r2SCAN meta-GGA gives In2Sn (space group Fm-3m, No. 225) a calculated band gap of 0.00 eV. HSE06 hybrid DFT predicts that K3Sb4O10(BO3) (space group P-1, No. 2) has a calculated band gap of 3.96 eV. HSE06 hybrid DFT predicts that SrInI3 (space group Cmcm, No. 63) has a calculated band gap of 3.49 eV. HSE06 hybrid DFT gives LiSc2TaN4 (space group Fmm2, No. 42) a calculated band gap of 1.39 eV. HSE06 hybrid DFT predicts that RbLiPdCl6 (space group P312, No. 149) has a calculated band gap of 2.82 eV. HSE06 hybrid DFT predicts that Ca2CoSi2O7 (space group P-421m, No. 113) has a calculated band gap of 4.47 eV. HSE06 hybrid DFT gives BaCuBi (space group P63/mmc, No. 194) a calculated band gap of 0.24 eV. r2SCAN meta-GGA gives BaCa4Rh (space group C2/c, No. 15) a calculated band gap of 0.00 eV. HSE06 hybrid DFT gives Nb3Fe8In (space group P3m1, No. 156) a calculated band gap of 0.00 eV. HSE06 hybrid DFT predicts that CaTa6C3S6 (space group C2/m, No. 12) has a calculated band gap of 0.00 eV. HSE06 hybrid DFT gives RaAt2 (space group Fm-3m, No. 225) a calculated band gap of 3.42 eV. HSE06 hybrid DFT gives Cs3Dy2US6 (space group C2/m, No. 12) (remark: 4f levels left out) a calculated band gap of 0.75 eV. HSE06 hybrid DFT gives MnCrN2 (space group P63/mmc, No. 194) a calculated band gap of 0.00 eV. r2SCAN meta-GGA gives stolzite (PWO) a calculated band gap of 3.66 eV. When PbWO4 (I41/a) is measured, the band gap is 4.7 eV (thermoluminescence and photocurrent). HSE06 hybrid DFT predicts that Li2TlSbBr6 (space group R-3) has a calculated band gap of 2.95 eV. HSE06 hybrid DFT predicts that C8H9F8N4NiP (space group C2/c) has a calculated band gap of 3.92 eV. HSE06 hybrid DFT gives Li2UCl6 (space group P-31c) a calculated band gap of 3.20 eV. HSE06 hybrid DFT gives Bi5Ti2O12 (space group C2/m, No. 12) a calculated band gap of 0.47 eV. r²SCAN+rVV10 predicts that C7H6N6O2 (space group P-1, No. 2) has a calculated band gap of 2.10 eV. HSE06 hybrid DFT predicts that Ca5Cu2Ir2O12 (space group P1, No. 1) has a calculated band gap of 1.59 eV. HSE06 hybrid DFT gives C17H11Cl2N3Zn (space group P-1) a calculated band gap of 2.29 eV. HSE06 hybrid DFT gives RbSrCrO4 (space group P21/m) a calculated band gap of 2.30 eV. HSE06 hybrid DFT gives SrCoNb2N4 (space group Cmcm) a calculated band gap of 0.00 eV. r2SCAN meta-GGA gives Mg3Au4In7 (space group C2/m, No. 12) a calculated band gap of 0.00 eV.